Computed values

## Sc2CBr2 (R-3m)
optB86b-vdW results
sliding energy barrier: 0.92 meV/Å²

## gamma-TiAl (P4/mmm)
GGA-PBE results
formation energy from the elements: -0.41 eV atom⁻¹
experiment: formation enthalpy -72.7 kJ/mol